Simulation summary

We ran HSE12s on Cu2ZnGeS2Se2 (Pmn2_1, no. 31) and found that its theoretical smallest direct gap is 1.717 eV. In experiments on Cu2ZnGeS2Se2 (alloy, I-4), the band gap is 1.69 eV (film, external quantum efficiency edge).
When a neutral Sc monovacancy (site 1 of 2) in YSc3Al2N6 (C2/m, no. 12) (36-atom supercell, referenced to the pure elements) is calculated with r²SCAN+rVV10, the formation energy is 10.44 eV.
When the (010) α-tungsten diphosphide surface (slab thickness = 7.9 Å) is calculated with PET-OMat-S (machine-learned potential), the surface energy is 1.67 J/m².
When LaPd2Ge (Pnma, no. 62) is calculated with hybrid DFT (HSE06), the density of states within about 0.4 eV of the Fermi level is 0.319 states/eV per atom.
We ran DFT (r2SCAN) on Ti4WGe3 (I4/mcm) and found that its theoretical band gap is 0.00 eV.
When BaRhCu2 (R-3m, no. 166) is calculated with DFT (PBEsol), the density of states within about 0.2 eV of the Fermi level is 0.524 states/eV per atom, the mean Fermi velocity is 4.588 10⁵ m/s, the shear modulus (Hill average) is 25.25 GPa, the Young's modulus (Hill average) is 67.83 GPa, the elastic constant C11 is 172.8 GPa and the elastic constant C12 is 77.62 GPa.
When a (010) film of WPt2 (roughly 8 angstroms thick) is calculated with hybrid DFT (HSE06), the work function is 5.07 eV.
We ran DFT (LDA) on a sheet of YSI (Pmmn, no. 59) (2-layer slab) and found that its ionization potential is 6.72 eV.
When a neutral Br antisite on the N site in Li5NBr2 (Immm, no. 71) (40-atom supercell, referenced to the pure elements) is calculated with vdW-DF-C09 (remark: doubtful: it includes the strain energy of another functional's geometry), the formation energy is 2.46 eV.
When a neutral Cu monovacancy (site 9 of 10) in AgCu19 (P-1, no. 2) (calculated in a cell of 40 atoms) is calculated with DFT (PBEsol), the density of states within about 0.4 eV of the Fermi level is 0.300 states/eV per atom.
When Pt-site Mo in L10 CoPt (substitution level 1/16) is calculated with DFT (LDA) (remark: doubtful), the density of states within about 0.4 eV of the Fermi level is 1.332 states/eV per atom, the spin polarisation near the Fermi level is -44.89 %, the net spin moment of the cell is 30 μB and the largest spin moment on one atom is 1.710 μB.
When LaIr2GeSi (I4mm) is calculated with hybrid DFT (HSE06), the theoretical band gap is 0.00 eV.
When ZnCd4Se2S3 (C2, no. 5) is calculated with hybrid DFT (HSE06), the volume is 25.6 Å³ per atom.
We ran hybrid DFT (HSE06) on neutral H in an interstitial position in KGa (Pnma, no. 62) (calculated in a cell of 32 atoms) and found that its theoretical gap between filled and empty levels is 0.000 eV.
When the (10-10) surface of LaPd2Ga (R-3m) (7.6 Å film) is calculated with DFT (r2SCAN), the density of states within about 0.2 eV of the Fermi level is 0.616 states/eV per atom.
When a neutral Ir-on-Si antisite in Sr2IrCoSi2 (P-4m2) (24-atom cell, from the pure elements) is calculated with DFT (PBEsol), the formation energy is 2.89 eV.